Simulation summary

Ge2SbS2I3 (space group Cmcm, No. 63), at 0.5 GPa | rev-vdW-DF2 | calculated band gap: 0.73 eV
defect chalcopyrite ZnGa2Te4 (space group I-4) | HSE06@PBE | calculated band gap: 1.55 eV; vs expt.: band gap 1.35 eV (defect chalcopyrite, 298 K, structure uncertain)
Ta4Ge3C (space group P-43m) | RPBE | calculated band gap: 0.00 eV
1T-LiTiSe2 | revPBE | calculated band gap: 0.00 eV
SnC (space group P63mc, No. 186) | HSE06@PBE | calculated band gap: 1.63 eV
SbVAs2Br2 (space group P-6m2, No. 187) | PBE+D3(BJ) | calculated band gap: 0.00 eV
PbCdBr4, nanosheet, under an in-plane biaxial strain of +0.5% | HSE06 | calculated band gap: 4.02 eV
chalcopyrite MgSiAs2 | LDA | calculated band gap: 1.06 eV; vs expt.: optical gap 1.83 eV (at an unstated temperature)
InAlO3 (space group P63/mmc, No. 194) | r2SCAN | calculated band gap: 3.02 eV
Rb3Ta2NbO9 (space group P-3m1, No. 164) | PBE | calculated band gap: 1.79 eV
WO3 (space group P4/nmm, No. 129), -0.5% (100) biaxial strain | PBE+SOC | calculated band gap: 0.57 eV; vs expt.: unstrained WO3 (P21/c): band gap 2.62 eV
α-MgCl2 (space group R-3m, No. 166) | HSE03 | calculated band gap: 6.75 eV; vs expt.: band gap 9.2 eV
Li2TaNbO6 (space group R3, No. 146), -2% (0001) biaxial strain | PBEsol | calculated band gap: 3.52 eV
ordered Hf0.25Zr0.75O2 (space group P-4m2, No. 115) | PBE0@PBE | calculated band gap: 6.86 eV
MgZnO2 (space group P3m1) | PBE | calculated band gap: 1.82 eV; vs expt.: Mg0.5Zn0.5O (alloy): band gap 4.5 eV (film)
Cd4SSe2Te (space group Pmm2), +2% uniaxial strain along [010], other dimensions held | PBEsol | calculated band gap: 0.33 eV
Ba2ZrTiO6 (space group P4/mmm, No. 123), +2% (100) biaxial strain | PBE | calculated band gap: 2.03 eV; vs expt.: unstrained Ba2ZrTiO6 (alloy, Pm-3m): band gap 3.3 eV (diffuse reflectance)
α-quartz GeO2 (space group P3221) | GW (G0W0@PBE) | calculated band gap: 5.71 eV; vs expt.: band gap 6.6 eV (hexagonal, quartz type)
ordered Si0.5Ge0.5 (space group P3m1, No. 156), at 4 GPa | HSE06 | calculated band gap: 0.88 eV; vs expt.: Si0.5Ge0.5 (alloy, amorphous): optical gap 1.45 eV (film, hydrogenated a-Si,Ge:H, about 50 at.% Ge, glow discharge, Tauc plot)
NbCu2 (space group P6422, No. 181), at 1.5 GPa | PBE | calculated band gap: 0.00 eV
Cd7S5Se2 (space group R3m) | PBEsol | calculated band gap: 0.54 eV
GaAlO3 (space group R-3, No. 148), (0001)-plane biaxial strain: +1.5%, cell clamped out of plane | PBE | calculated band gap: 3.38 eV; vs expt.: GaAlO3 (alloy, R-3c): band gap 6.45 eV (film, XPS energy-loss onset)
PbMgSSe (space group R3m, No. 160), at 6 GPa | GW (G0W0@PBE) | calculated band gap: 2.17 eV
AlSb, +3% (001) biaxial strain | PW91 | calculated band gap: 0.86 eV; vs expt.: unstrained AlSb (F-43m): band gap 1.58 eV (indirect)